Simulation summary

[MGGAC] C4S6 [P21/c] (remark: doubtful): electron effective mass = 1.60 mₑ
[optB88-vdW] Cd7Pt [Fm-3m]: N(E) within ~0.2 eV of EF = 0.313 states/eV per atom
[DFT-PBEsol] ZrCrRh2 [Pmmm]: ΔEf = -0.4 eV/atom
[DFT-r2SCAN] Ni5Pt3 [R-3m], at 2.5 GPa: magnetic moment per atom = 0.6 μ_B/atom
[PET-OMat-S (machine-learned potential)] NiPd4Fe4Mn [P4mm]: bulk modulus B = 145 GPa
[DFT-r2SCAN] ordered ScSi1.5Ge0.5 [Pm]: mean atomic volume = 17 Å³/atom
[DFT-PBEsol] RuFeBa3O8 [R3m]: magnetic moment per atom = 0.4 μ_B/atom
[DFT-PBEsol] CsBrF6 [R-3m]: mean atomic volume = 19 Å³/atom; vs measured: CsBrF6 (R-3): volume 17.48 Å³/atom (diffraction)